{"formula": "cubic perovskite CaSnO3", "sg": "Pm-3m", "xc": "r²SCAN", "remark": "doubtful", "direction-averaged hole mass mh (harmonic mean) [m_e]": 1.062}
{"formula": "CdZnS2", "sg": "P3m1", "case": "on the lattice of CdZnSe2", "xc": "GGA-PBEsol", "modulus of rigidity (Hill average) [GPa]": 22.83, "modulus of elasticity (Hill average) [GPa]": 55.83, "elastic stiffness coefficient c11 [GPa]": 63.07, "elastic stiffness coefficient c12 [GPa]": 20.38, "elastic stiffness coefficient c13 [GPa]": 14.01}
{"formula": "Ag2GaVTe4", "sg": "No. 82", "xc": "PET-OMat-S (machine-learned potential)", "V/N [Å³/atom]": 31}
{"formula": "SiGe", "sg": "Pmma", "case": "+5.4% shear strain between [010] and [100]", "expt.": "Si0.5Ge0.5 (diamond-type random alloy, Fd-3m): highest zone-centre phonon 490 cm⁻¹ (film, 300 K, Raman scattering)", "xc": "GFN1-xTB (tight binding)", "remark": "without LO-TO splitting", "highest phonon wavenumber at q = 0 (without LO–TO splitting) [cm⁻¹]": 432}
{"formula": "PdNiSi2", "sg": "No. 31", "case": "uniaxially strained by +0.5% along [001]", "xc": "GGA-PBEsol", "strain energy [meV/atom]": 0.117, "applied uniaxial stress (σ > 0 for tension) [GPa]": 0.609}
{"formula": "In2GaSb3", "sg": "No. 119", "xc": "GGA-PBEsol", "remark": "without LO-TO splitting", "highest phonon wavenumber at q = 0 (without LO–TO splitting) [cm⁻¹]": 200}
{"formula": "CaSc2HfO6", "sg": "No. 155", "xc": "SevenNet-l3i5 (machine-learned potential)", "frequency of the lowest Γ-point optical mode (negative values denote imaginary frequencies) [cm⁻¹]": -214.0}
{"formula": "TiBr2", "case": "two-dimensional structure, fixed ZrBr2 cell", "xc": "LDA", "remark": "doubtful: the gap is so narrow that the bands may be inverted", "direction-averaged hole mass mh (harmonic mean) [m_e]": 1.664}
{"formula": "BAlAs2", "sg": "No. 156", "xc": "GGA-PBE", "formation enthalpy [eV atom⁻¹]": 0.0}
{"formula": "Cr2FeF9", "sg": "Cmcm", "xc": "PBE+U", "largest on-site spin moment [μ_B]": 4.430}
{"formula": "ScIn3O6", "sg": "No. 146", "xc": "PBEsol0", "calculated direct gap Eg,dir [eV]": 4.438}
{"formula": "BaCaMoWO8", "sg": "No. 82", "xc": "PET-OMAD-S (machine-learned potential)", "V/N [Å³/atom]": 15}
{"formula": "Al2GeSiO7", "sg": "No. 8", "case": "-0.5% biaxial strain parallel to (001)", "xc": "GGA-PBE", "CBM effective mass [m_e]": 0.45}
{"formula": "vacancy-ordered double perovskite Cs2SnCl6", "sg": "No. 225", "case": "uniaxially strained by +1.6% along [001]", "xc": "GGA-PBEsol", "volumetric mass density [g/cm^3]": 3.559, "nearest-neighbor distance averaged over all atoms [Å]": 2.716, "shortest center-to-vertex distance in the Cl coordination polyhedron [Å]": 2.449, "longest Cl bond length in the first coordination shell [Å]": 2.456, "average Poisson strain [%]": -0.472}
{"formula": "Cu2GaAlO4", "sg": "No. 12", "case": "-1.5% (001) biaxial strain, out-of-plane dimension fixed", "xc": "PET-OMat-S (machine-learned potential)", "strain energy [meV/atom]": 7.186, "⟨σ∥⟩ (tension positive) [GPa]": -7.315}
{"formula": "CaGe3Se2S2", "sg": "No. 123", "case": "fixed CaSn3Se2S2 cell", "xc": "GGA-PBEsol", "remark": "doubtful: the gap is so narrow that the bands may be inverted", "CBM effective mass [m_e]": 0.15}